When BiGaPSb [Pmm2] is calculated with rSCAN, the D(E) averaged from about 0.2 eV below to about 0.2 eV above E_F is 0.357 states/eV per atom and the mean Fermi velocity ⟨v_F⟩ is 5.411 10⁵ m/s. When V2Ir3Cu3 [P-4m2] (at 5 GPa) is calculated with GGA-PBEsol, the D(E) averaged from about 0.2 eV below to about 0.2 eV above E_F is 0.926 states/eV per atom, the spin polarization P close to the Fermi level is 29.49 % and the highest spin magnetic moment among all atomic sites is 0.710 μ_B. When MnFeB2 [P21/m] (+1% biaxial strain in the (001) plane) is calculated with GGA-PBE, the D(E) averaged from about 0.2 eV below to about 0.2 eV above E_F is 0.501 states/eV per atom, the spin polarization P close to the Fermi level is -55.20 % and the highest spin magnetic moment among all atomic sites is 1.626 μ_B. When Er [Fm-3m] (+0.8% uniaxial strain along [001]) is calculated with r²SCAN+D4, the D(E) averaged from about 0.2 eV below to about 0.2 eV above E_F is 7.609 states/eV per atom, the spin polarization P close to the Fermi level is -81.26 % and the highest spin magnetic moment among all atomic sites is 2.681 μ_B. In experiments on unstrained Er (hcp, P63/mmc), the ordered moment is 9 μB (for Er, neutron diffraction). We ran GGA-PBEsol on ReSSe [P63mc] (at 4 GPa) and found that its D(E) averaged from about 0.2 eV below to about 0.2 eV above E_F is 0.702 states/eV per atom. We ran rSCAN on Li2PbSi [P63/mmc] (at 2 GPa) (remark: doubtful) and found that its D(E) averaged from about 0.2 eV below to about 0.2 eV above E_F is 0.328 states/eV per atom. We ran GGA-PBEsol on Ba2Ag2PSb [P-6m2] (on the lattice of Ba2Ag2PAs) (remark: doubtful) and found that its D(E) averaged from about 0.2 eV below to about 0.2 eV above E_F is 0.120 states/eV per atom. We ran MS2 on FeIrMn2 [Fm-3m] (+1% strain along [001], no Poisson relaxation) and found that its D(E) averaged from about 0.2 eV below to about 0.2 eV above E_F is 0.606 states/eV per atom, its mean Fermi velocity ⟨v_F⟩ is 3.758 10⁵ m/s, its spin polarization P close to the Fermi level is 84.64 % and its highest spin magnetic moment among all atomic sites is 3.276 μ_B. When strontium subnitride [R-3m] (+1% strain along [0001], no Poisson relaxation) is calculated with GGA-PBEsol, the D(E) averaged from about 0.2 eV below to about 0.2 eV above E_F is 0.322 states/eV per atom, the mean Fermi velocity ⟨v_F⟩ is 4.657 10⁵ m/s, the total energy per atom referenced to zero strain is 0.343 meV per atom and the uniaxial stress (tension positive) is 0.432 GPa. We ran rSCAN on CuPt-ordered GaAs0.5Sb0.5 (remark: doubtful) and found that its D(E) averaged from about 0.2 eV below to about 0.2 eV above E_F is 0.016 states/eV per atom. When CoNiSi2 [P21] (-3.6% uniaxial strain along [100], other dimensions held) is calculated with GGA-PBE, the D(E) averaged from about 0.2 eV below to about 0.2 eV above E_F is 0.381 states/eV per atom. We ran PBE+D3(BJ) on MoReS4 [P-6m2] and found that its D(E) averaged from about 0.2 eV below to about 0.2 eV above E_F is 0.566 states/eV per atom. We ran LDA on a sheet of VPBr (-1% biaxial strain in its plane) and found that its D(E) averaged from about 0.2 eV below to about 0.2 eV above E_F is 1.065 states/eV per atom. We ran r²SCAN on WNbS4 [P-6m2] (+1% isotropic strain within the (0001) plane) and found that its D(E) averaged from about 0.2 eV below to about 0.2 eV above E_F is 0.421 states/eV per atom. We ran rVV10 on GeSi3C3Sn [P3m1] and found that its D(E) averaged from about 0.2 eV below to about 0.2 eV above E_F is 0.223 states/eV per atom. When anti-CdI2-type Ti2O [P-3m1] is calculated with GGA-PBE, the D(E) averaged from about 0.2 eV below to about 0.2 eV above E_F is 0.366 states/eV per atom and the mean Fermi velocity ⟨v_F⟩ is 3.659 10⁵ m/s. We ran r²SCAN+rVV10 on Ta2NbSe2Te4 [Cm] and found that its D(E) averaged from about 0.2 eV below to about 0.2 eV above E_F is 0.317 states/eV per atom. When MoReS2Se2 [P-6m2] (+1.6% biaxial strain in the (0001) plane, other dimensions held) is calculated with r²SCAN, the D(E) averaged from about 0.2 eV below to about 0.2 eV above E_F is 0.464 states/eV per atom. We ran r²SCAN on TiTaAlC [P-3m1] and found that its D(E) averaged from about 0.2 eV below to about 0.2 eV above E_F is 0.257 states/eV per atom. When Mn3Al [I4/mmm] (-2% isotropic strain within the (001) plane) is calculated with GGA-PBE, the D(E) averaged from about 0.2 eV below to about 0.2 eV above E_F is 0.965 states/eV per atom, the mean Fermi velocity ⟨v_F⟩ is 2.622 10⁵ m/s, the spin polarization P close to the Fermi level is -45.47 % and the highest spin magnetic moment among all atomic sites is 2.385 μ_B. When Ag2Cu2PF [P4mm] is calculated with PBE+rVV10L, the D(E) averaged from about 0.2 eV below to about 0.2 eV above E_F is 0.092 states/eV per atom. We ran GGA-PBEsol on AlW [P3m1] and found that its D(E) averaged from about 0.2 eV below to about 0.2 eV above E_F is 0.690 states/eV per atom. We ran r²SCAN+D3(BJ) on AuGaS2 [P3m1] and found that its D(E) averaged from about 0.2 eV below to about 0.2 eV above E_F is 0.494 states/eV per atom. We ran GGA-PBE on Tc2Al [I4/mmm] and found that its D(E) averaged from about 0.2 eV below to about 0.2 eV above E_F is 0.536 states/eV per atom and its mean Fermi velocity ⟨v_F⟩ is 4.450 10⁵ m/s. We ran r²SCAN on TaVS5 [I4mm] (at 3 GPa) and found that its D(E) averaged from about 0.2 eV below to about 0.2 eV above E_F is 0.503 states/eV per atom. We ran GGA-PBEsol on CoPt3GeSi3 [Pm] and found that its D(E) averaged from about 0.2 eV below to about 0.2 eV above E_F is 0.286 states/eV per atom. We ran GGA-PBEsol on Ag5CuIn2 [Pm] and found that its D(E) averaged from about 0.2 eV below to about 0.2 eV above E_F is 0.317 states/eV per atom. When Ta2RuNiSi2 [R-3m] (lattice fixed to that of Hf2RuNiSi2) is calculated with LDA, the D(E) averaged from about 0.2 eV below to about 0.2 eV above E_F is 0.488 states/eV per atom. We ran LDA on a sheet of HfSTe (+0.5% biaxial strain in its plane) (remark: doubtful) and found that its D(E) averaged from about 0.2 eV below to about 0.2 eV above E_F is 0.255 states/eV per atom. When Hf2ZrCr2N5 [R3m] (biaxially strained by +1.5% in the (0001) plane, cell otherwise fixed) is calculated with TPSS, the D(E) averaged from about 0.2 eV below to about 0.2 eV above E_F is 0.261 states/eV per atom, the spin polarization P close to the Fermi level is -31.84 % and the highest spin magnetic moment among all atomic sites is 2.488 μ_B. When B2 ruthenium aluminide [Pm-3m] (lattice fixed to that of RuGa) is calculated with LDA, the D(E) averaged from about 0.2 eV below to about 0.2 eV above E_F is 0.772 states/eV per atom, the mean Fermi velocity ⟨v_F⟩ is 5.717 10⁵ m/s, the G_H is 113.4 GPa, the VRH-averaged elastic modulus E is 290.2 GPa, the elastic stiffness constant C11 is 336.8 GPa and the elastic stiffness constant C12 is 160.7 GPa. When unstrained RuAl (Pm-3m) is measured, the shear modulus is 106 GPa (polycrystal, experimental column of Table 8) and the Young's modulus is 271 GPa (polycrystal, experimental column of Table 8). When HfTe2 [P-3m1] (+2% biaxial strain in the (0001) plane, other dimensions held) is calculated with LDA, the D(E) averaged from about 0.2 eV below to about 0.2 eV above E_F is 0.281 states/eV per atom and the mean Fermi velocity ⟨v_F⟩ is 4.529 10⁵ m/s.